Simulation summary

sulvanite copper niobium selenide / r2SCAN, on the structure from r2SCAN / r2SCAN electronic dielectric constant ε<sub>∞</sub>: 6.95
CuMoTe<sub>2</sub>Cl in P-3m1, #164 / r2SCAN+rVV10 / volumetric mass density: 6.50 g/cc / decomposition energy (negative if stable): 92 meV/atom / cohesive energy (E<sub>coh</sub>): 3.68 eV/atom
Zr<sub>6</sub>FeSn<sub>2</sub> in P-62m, #189 / r2SCAN / cell volume per atom: 21.6 Å^3/atom
YBi2O4Cl in P4/mmm / r2SCAN / magnetic moment: 0.00 μB per atom
brownmillerite barium indate / r2SCAN / volumetric mass density: 6.33 g/cc / decomposition energy (negative if stable): 1 meV/atom / cohesive energy (E<sub>coh</sub>): 4.88 eV/atom
Hg<sub>3</sub>TiS<sub>2</sub>F<sub>6</sub> in P-3m1, #164 / G0W0 with spin-orbit coupling / calculated bandgap: 4.75 eV
NiAs-type nickel polonide / r2SCAN / volumetric mass density: 11.01 g/cc / decomposition energy (negative if stable): 102 meV/atom / cohesive energy (E<sub>coh</sub>): 3.37 eV/atom / DOS at E<sub>F</sub>: 0.60 per eV per atom
ordered Cs<sub>0.5</sub>K<sub>0.5</sub>MgF<sub>3</sub> in Fm-3m, #225 / r2SCAN+rVV10 / magnetic moment: 0.00 μB per atom
Ag<sub>3</sub>CuF<sub>6</sub> in I4/m, #87 / r2SCANh / r²SCANh bandgap E<sub>g</sub>: 0.80 eV / offset of the lowest direct bandgap above the fundamental bandgap with the r2SCANh hybrid functional: 0.10 eV
Pr<sub>2</sub>Mg<sub>7</sub>Bi<sub>6</sub> in P3m1, #156 / r2SCAN (remark: 4f moments left out) / magnetic moment: 0.00 μB per atom
H3B7O9 in C2 / PBE / E<sub>f</sub>: -1.86 eV/atom
platinum(IV) iodide (PtI<sub>4</sub>) in I4<sub>1</sub>/a, #88 / HSE06 / calculated minimum direct band gap: 1.37 eV
sodium gadolinium fluoride (NaGdF<sub>4</sub>) in P3, #143 / r2SCAN / E<sub>f</sub>: -3.96 eV/atom [observed: NaGdF4 (alloy, P-6): formation enthalpy = -2306 kJ/mol (298 K, oxide melt solution calorimetry)]
CuB6S2 in C2/m, non-spin-polarized / PBE / volumetric mass density: 3.28 g/cc / cohesive energy (E<sub>coh</sub>): 5.35 eV/atom
NiMnS<sub>2</sub> in Pnnm, #58 / r2SCAN / largest local moment: 4.09 Bohr magnetons / magnetization: 0.00 T / E(lowest non-FM order) − E(FM): -89.7 meV per magnetic atom
RbTlF<sub>4</sub> in P4/mmm, #123 / HSE06 / E<sub>f</sub>: -2.19 eV/atom
Cs3(N3)Te in Cm / r2SCAN / volumetric mass density: 3.37 g/cc / decomposition energy (negative if stable): 28 meV/atom / cohesive energy (E<sub>coh</sub>): 3.28 eV/atom
Os2MnSn in Fm-3m / r2SCAN / volumetric mass density: 15.23 g/cc / cohesive energy (E<sub>coh</sub>): 5.53 eV/atom / DOS at E<sub>F</sub>: 0.64 per eV per atom
YZrRh2 in Fm-3m / r2SCAN / cell volume per atom: 18.7 Å^3/atom
NaBr<sub>2</sub> in R-3m, #166 / HSE06 / calculated minimum direct band gap: 2.91 eV
Ag<sub>2</sub>NiF<sub>8</sub> in P-1, #2 / r2SCAN+U / volumetric mass density: 4.79 g/cc
CH<sub>3</sub>PBr<sub>2</sub> in Cm, #8 / r2SCAN+D4 / E<sub>f</sub>: -0.27 eV/atom
BeFeF<sub>5</sub> in C2/c, #15 / r2SCAN+U / magnetic moment: 0.00 μB per atom
Cr(OH)F<sub>2</sub>·H<sub>2</sub>O in P2<sub>1</sub>, #4 / r2SCAN+U+rVV10 / cell volume per atom: 9.0 Å^3/atom